| Crystal | Space group | System | Theory | Remark | Result | measured |
|---|---|---|---|---|---|---|
| WSiC2 | Pm, monoclinic | +1% [010] uniaxial strain | SevenNet-l3i5 (machine-learned potential) | - | ΔE vs. the undeformed cell 0.871 meV per atom; σ_uniaxial (tensile > 0) 2.339 GPa | - |
| MgGeO3 | Cm, monoclinic | - | MACE-MPA-0 (machine-learned potential) | - | volume per atom 11 Å³ per atom | MgGeO3 (C2/c): volume 10.88 Å³/atom (293 K, diffraction) |
| MnFePtNi | Pmmm, orthorhombic | +1.5% [100] uniaxial strain | DFT (PBE) | - | longest Fe bond length in the first coordination shell 2.659 angstrom; average lateral strain -0.664 % | - |
| GaBNAs | P-6m2, hexagonal | - | HSE03 | - | computed minimum direct band gap 0.375 eV | - |
| KLaZr2O6 | Pmm2, orthorhombic | - | DFT (PBE) | - | CBM effective mass 0.85 mₑ | - |
| MoSSe | P3m1, trigonal | (0001)-plane biaxial strain: +0.5% | PET-OMat-S+D3(BJ) (machine-learned potential) | - | ΔE vs. the undeformed cell 0.676 meV per atom; mean in-plane stress σ∥ (positive = tensile) 1.159 GPa | - |
| RhCo | R-3m | +2% uniaxial strain along [11-20] | DFT (PBEsol) | - | net magnetization 1.2 μ_B/atom | - |
| GaScSi2O7 | C2 | - | DFT (PBEsol) | doubtful: it includes the strain energy of another functional's geometry | E_f -2.8 eV atom⁻¹ | - |
| BeLa2Sb2Te | P-6m2 | at 1.5 GPa | DFT (PBE) | - | computed minimum direct band gap 0.797 eV | - |
| PbSi9 | I-4, tetragonal | - | DFT (PBE) | - | volume per atom 22 Å³ per atom | - |
| MgGeSn2N4 | C2 | - | DFT (PBE) | - | minimum first-shell distance around Ge 1.908 angstrom; longest Ge bond length in the first coordination shell 2.159 angstrom | - |
| TaReS2Se2 | P3m1 | - | r2SCAN+rVV10 | - | near-Fermi-level density of states (DOS, window half-width ≈ 0.2 eV) 0.717 states/eV per atom | - |
| K2TaSbO6 | P4/mmm, tetragonal | +1% [110] uniaxial strain | r2SCAN meta-GGA | - | ΔE vs. the undeformed cell 1.069 meV per atom; σ_uniaxial (tensile > 0) 2.982 GPa | - |
| ordered W0.5Mo0.5S2 | P-6m2, hexagonal | - | r2SCAN+rVV10 | - | hole conductivity effective mass (directional harmonic mean) 0.707 mₑ | - |
| YLuCl6 | - | two-dimensional (2D) nanosheet, in-plane εxx = εyy = +0.75% | DFT (PBEsol) | - | valence band maximum below the vacuum level 8.3 eV | - |
| Ba2ZrMoO6 | Fm-3m, cubic | -2.4% [111] uniaxial strain | DFT (PBEsol) | - | near-Fermi-level density of states (DOS, window half-width ≈ 0.2 eV) 0.372 states/eV per atom; spin polarization P close to the Fermi level 20.32 %; ΔE vs. the undeformed cell 5.621 meV per atom; σ_uniaxial (tensile > 0) -5.236 GPa | - |
| ZrSi7C5Ge3 | Pm, monoclinic | - | DFT-LDA | - | volume per atom 13 Å³ per atom | - |
| rutile MoO2 | - | in the unit cell of PtO2 | r2SCAN meta-GGA | - | spin polarization P close to the Fermi level 99.98 %; largest atomic spin magnetic moment 1.886 μ_B | - |
| ZnSnN2 | Pmc21, orthorhombic | - | HSE03 | doubtful: it includes the strain energy of another functional's geometry | total-energy difference E − E(ordered Pna21) 1.820 meV per atom | - |
| Sc2BiSbSe4Te2 | - | two-dimensional (2D) nanosheet, in-plane εxx = εyy = +1% | DFT (PBEsol) | doubtful | valence band maximum below the vacuum level 4.7 eV | - |
| Li2TaNbO6 | P4/m, tetragonal | - | r2SCAN meta-GGA | - | CBM effective mass 0.47 mₑ | - |
| WAl5 | P6322 | - | DFT (PBEsol) | - | near-Fermi-level density of states (DOS, window half-width ≈ 0.4 eV) 0.173 states/eV per atom | - |
| TaVO5 | I4mm, tetragonal | - | SevenNet-l3i5+D3(BJ) (machine-learned potential) | - | volume per atom 17 Å³ per atom | TaVO5 (Pnma): volume 16.19 Å³/atom (diffraction) |
| AlBN2 | P3m1, trigonal | pressurized to 4 GPa | DFT (PBEsol) | - | static dielectric constant κ 10 | - |